DFT results

## AlB2-type ThAl2
GGA-PBEsol results
E_form: -0.41 eV atom⁻¹
experiment: formation enthalpy = -140 kJ/mol (298 K, direct synthesis calorimetry)

## Ca7Mg5Te4O24 [P2]
r²SCAN results
ρ: 4.66 g/cm³
decomposition energy ΔE_d (compound minus competing phases): 26 meV/atom
cohesive energy (E_coh): 5.01 eV atom⁻¹

## Na2LiSb [P6_3/mmc], gap: HSE06, wavelength: 760, thickness: 500
r²SCAN with independent particles and HSE06's gap, at 760 nm results
remark: on HSE06's gap
refractive index at 760 nm: 3.01
birefringence Δn at 760 nm: 0.094

## KW2O6 [P4/m], wavelength: 633, thickness: 10
r²SCAN, for the best-conducting or the mean polarisation results
lowest plasmon energy for the most conductive or the average polarisation: 2.12 eV

## LaCuAl4Ge2 [P4/mmm]
GGA-PBEsol results
E_form: -0.36 eV atom⁻¹

## Ca4NiCd [F-43m], compare: elements
BEEF-vdW results
BEEF-vdW formation energy: -0.182 eV atom⁻¹
Bayesian error estimate for the energy of formation (BEEF-vdW): 0.117 eV atom⁻¹

## ordered K0.5Na0.5N3 [P4/nbm]
r²SCAN results
remark: without LO-TO splitting
maximum zone-center phonon frequency (no LO-TO splitting): 2142 1/cm

## L12 YPt3
r²SCAN results
mean absorption cross section per unit volume of a small sphere in water at wavelengths from 700 to 1350 nm: 5.5 μm² per μm³
mean absorption cross section per unit volume of a small sphere in water at wavelengths from 400 to 700 nm: 8.3 μm² per μm³

## Mg3CAs [Pm-3m]
GGA-PBE results
cell volume per atom: 16.6 Å³ per atom

## LiAu8 [I4/mmm]
r²SCAN results
cell volume per atom: 17.0 Å³ per atom

## HgTaS2 [Pmc21], wavelength: 1425, thickness: 10
r²SCAN results
minimum principal-axis plasma energy ħω_p,min: 0.93 eV
ω_p,mid/ω_p,max (principal values): 0.54
energy width ΔE of the transparent range above the lowest plasmon resonance: 0.00 eV
reflectivity R(λ = 1425 nm): 58 %
localised surface plasmon Q factor (−ε_1/ε_2) for 1425 nm light: 0.96
L* value: 56

## MgAlGe [P4/nmm]
r²SCAN results
planar-surface α_s: 33 %
localised surface plasmon Q factor (−ε_1/ε_2) for 532 nm light: 0.00
reflectivity R(λ = 532 nm): 46 %
visible light transmittance of a film 10 nm thick: 29 %
absolute reflectance anisotropy between polarizations at 532 nm: 15 points
ω_p,mid/ω_p,max (principal values): 1